anatase TiO2 with 3 Si for Ti in 8 formula units, one quasi-random cell, stress-free, space group P2, the ideal anatase cell's axes a ≤ b / LDA (remark: not checked against measurements) / unit-cell dimension a 3.646 Å / b-axis lattice constant 3.646 Å / length of lattice vector c 9.070 Å / V/Z 30.15 Å³ / maximum deviation of the cell angles from 90° 0.1 degrees
gadolinium- and gallium-doped Pca2_1 Hf$_{0.5}$Zr$_{0.5}$O$_2$ with the two dopants on 6.25% and 6.25% of the cation sites respectively and 3.12% of the O sites vacant for charge compensation, stress-free, one quasi-random Hf14Zr14Gd2Ga2O62 cell / HSE (remark: not checked against measurements) / a-axis length 5.253 Å / b lattice parameter 5.073 Å / unit-cell dimension along the c axis 5.088 Å
ZrO$_2$ (Pca2₁) doped with Ti at 6.25% of the cation sublattice, (111) film at -2% biaxial strain, one quasi-random Zr30Ti2O64 cell / GGA-PBEsol (remark: not checked against measurements) / a-axis length 5.200 Å / b lattice parameter 4.993 Å / unit-cell dimension along the c axis 5.021 Å
Mg-doped wurtzite ZnO with Mg on 66.7% of cation sites, (0001) film at +2% biaxial strain, one quasi-random Mg32Zn16O48 cell / GGA-PBEsol (remark: not checked against measurements) / a-axis length 3.332 Å / unit-cell dimension along the c axis 4.970 Å
polar Pca2₁ phase of HfO$_2$ with 6.25 cat.% Y and compensating vacancies on 1.56% of O sites, (111) film at +2% biaxial strain, one quasi-random Hf30Y2O63 cell / LDA (remark: not checked against measurements) / a-axis length 5.232 Å / b lattice parameter 5.035 Å / unit-cell dimension along the c axis 5.060 Å
polar Pca2₁ phase of Hf$_{0.5}$Zr$_{0.5}$O$_2$ with 6.25 cat.% Ca and compensating vacancies on 3.12% of O sites, (001) film at -2% biaxial strain, one quasi-random Hf15Zr15Ca2O62 cell / r2SCAN+rVV10 (remark: not checked against measurements) / a-axis length 5.152 Å / b lattice parameter 4.944 Å / unit-cell dimension along the c axis 5.175 Å
HfO$_2$ (Pca2₁) doped with Ti at 12.5% of the cation sublattice, (111) film at -2% biaxial strain, one quasi-random Hf28Ti4O64 cell / r²SCAN (remark: not checked against measurements) / a-axis length 5.181 Å / b lattice parameter 4.954 Å / unit-cell dimension along the c axis 4.999 Å
vacancy-compensated Zn-doped zinc-blende AlN (18.8% of cation sites substituted, 6.25% of N sites vacant), stress-free, one quasi-random Al39Zn9N45 cell / LDA (remark: not checked against measurements) / a-axis length 4.402 Å
polar orthorhombic (Pca21) Hf0.5Zr0.5O2 with Si on 6.25% of the cation sites, (111) film at 0% biaxial strain, one quasi-random Hf15Zr15Si2O64 cell / LDA (remark: not checked against measurements) / a-axis length 5.216 Å / b lattice parameter 4.981 Å / unit-cell dimension along the c axis 4.987 Å
wurtzite Al$_{0.67}$Sc$_{0.33}$N in which Mg replaces 6.25% of the cations and 2.08% of the N sites are left vacant for charge compensation, stress-free, one quasi-random Al29Sc16Mg3N47 cell / HSE (remark: not checked against measurements) / a-axis length 3.291 Å / unit-cell dimension along the c axis 4.983 Å
zinc blende GaN with Zn on 16.7% of the cation sites and Nb on 8.33% of the cation sites, stress-free, one quasi-random Ga36Zn8Nb4N48 cell / GGA-PBEsol (remark: not checked against measurements) / a-axis length 4.542 Å
polar o-HfO$_2$ co-doped on the cation sublattice with In (3.12%) and Ta (3.12%), stress-free, one quasi-random Hf30InTaO64 cell / r2SCAN+rVV10 (remark: not checked against measurements) / a-axis length 5.231 Å / b lattice parameter 5.017 Å / unit-cell dimension along the c axis 5.044 Å
Ca/Zr co-doped rocksalt AlN with 16.7% Ca and 16.7% Zr on the cation sites, stress-free, one quasi-random Al32Ca8Zr8N48 cell / GGA-PBEsol (remark: not checked against measurements) / a-axis length 4.323 Å
tetragonal CdZr$_2$ [I4/mmm, #139] / RPBE / unit cell dimension a 3.125 Å / length of lattice vector c 14.211 Å
wz-AlN:Be,Ge with 8.33% Be and 8.33% Ge as percentages of all cation sites, stress-free, one quasi-random Al40Be4Ge4N48 cell / r²SCAN (remark: not checked against measurements) / a-axis length 3.091 Å / unit-cell dimension along the c axis 4.958 Å
cubic Li [Im$\bar{3}$m, #229] / RPBE / unit cell dimension a 3.4803 Å [experimental value: a = 3.509 Å (bcc, 293 K)]
polar orthorhombic (Pca21) ZrO2, (111) film at +2% biaxial strain / r2SCAN+rVV10 (remark: not checked against measurements) / a-axis length 5.321 Å / b lattice parameter 5.101 Å / unit-cell dimension along the c axis 5.115 Å
layered hexagonal (held flat) GaN with Sc on 33.3% of the cation sites, stress-free, one quasi-random Ga32Sc16N48 cell / r²SCAN / a-axis length 3.454 Å / unit-cell dimension along the c axis 4.564 Å
In-doped wurtzite Ga$_{0.75}$Sc$_{0.25}$N with In on 8.33% of cation sites, stress-free, one quasi-random Ga32Sc12In4N48 cell / GGA-PBEsol (remark: not checked against measurements) / a-axis length 3.296 Å / unit-cell dimension along the c axis 5.243 Å
polar Pca2₁ phase of ZrO$_2$ with 3.12 cat.% Ca and compensating vacancies on 1.56% of O sites, (001) film at -3% biaxial strain, one quasi-random Zr31CaO63 cell / LDA (remark: not checked against measurements) / a-axis length 5.058 Å / b lattice parameter 4.869 Å / unit-cell dimension along the c axis 5.165 Å
wz-AlN:Mg,Ta with 16.7% Mg and 8.33% Ta as percentages of all cation sites, (0001) film at -3% biaxial strain, one quasi-random Al36Mg8Ta4N48 cell / GGA-PBEsol (remark: not checked against measurements) / a-axis length 3.093 Å / unit-cell dimension along the c axis 5.147 Å
180° wall between polar domains on the (10$\bar{1}$0) plane of wurtzite Ga$_{0.917}$Y$_{0.083}$N, the zigzag inversion boundary IDB*, one random arrangement of 216 sites / r2SCAN+rVV10 / single-domain lattice parameter a 3.229 Å / single-domain lattice constant c 5.221 Å
W [Im-3m], under a constant hydrostatic tension of 2 GPa / RPBE / unit cell dimension a 3.203 Å [experimental value: W (Im-3m) at ambient pressure: a = 3.16 Å (powder, Debye-Scherrer X-ray diffraction)]
polar orthorhombic (Pca21) Hf0.5Zr0.5O2, (101) film at -3% biaxial strain, one quasi-random Hf16Zr16O64 cell / r2SCAN+rVV10 (remark: not checked against measurements) / a-axis length 5.251 Å / b lattice parameter 4.889 Å / unit-cell dimension along the c axis 5.054 Å
wz-GaN:Mg,Si with 8.33% Mg and 8.33% Si as percentages of all cation sites, stress-free, one quasi-random Ga40Mg4Si4N48 cell / r2SCAN+rVV10 (remark: not checked against measurements) / a-axis length 3.170 Å / unit-cell dimension along the c axis 5.159 Å
polar Pca2₁ phase of ZrO$_2$ with 6.25 cat.% Ga and compensating vacancies on 1.56% of O sites, (111) film at +1% biaxial strain, one quasi-random Zr30Ga2O63 cell / GGA-PBEsol (remark: not checked against measurements) / a-axis length 5.274 Å / b lattice parameter 5.053 Å / unit-cell dimension along the c axis 5.075 Å
wurtzite GaN with Ca on 8.33% of the cation sites and Ta on 4.17% of the cation sites, stress-free, one quasi-random Ga42Ca4Ta2N48 cell / r2SCAN+rVV10 (remark: not checked against measurements) / a-axis length 3.240 Å / unit-cell dimension along the c axis 5.221 Å
strontium and tin co-doped AlN, hexagonal BN-like polymorph with planarity enforced, 4.17% and 4.17% of cation sites respectively, stress-free, one quasi-random Al44Sr2Sn2N48 cell / r2SCAN+rVV10 (remark: not checked against measurements) / a-axis length 3.341 Å / unit-cell dimension along the c axis 4.253 Å
lanthanum- and aluminum-doped Pca2_1 Hf$_{0.5}$Zr$_{0.5}$O$_2$ with the two dopants on 6.25% and 6.25% of the cation sites respectively and 3.12% of the O sites vacant for charge compensation, stress-free, one quasi-random Hf14Zr14La2Al2O62 cell / r2SCAN+rVV10 (remark: not checked against measurements; the polar phase is strongly distorted) / a-axis length 5.256 Å / b lattice parameter 5.063 Å / unit-cell dimension along the c axis 5.101 Å
rhombohedral Mg$_2$Ni$_3$P [R$\bar{3}$m, #166] / GGA-PBEsol / unit cell dimension a 4.9225 Å / length of lattice vector c 10.7452 Å [experimental value: a = 4.971, c = 10.961 Å (X-ray diffraction)]
Er-doped wurtzite AlN with Er on 50% of cation sites, stress-free, one quasi-random Al24Er24N48 cell / HSE (remark: not checked against measurements) / a-axis length 3.496 Å / unit-cell dimension along the c axis 5.143 Å
Hf$_{0.5}$Zr$_{0.5}$O$_2$ (Pca2₁) doped with Ce at 12.5% of the cation sublattice, stress-free, one quasi-random Hf14Zr14Ce4O64 cell / r2SCAN+rVV10 / a-axis length 5.289 Å / b lattice parameter 5.093 Å / unit-cell dimension along the c axis 5.123 Å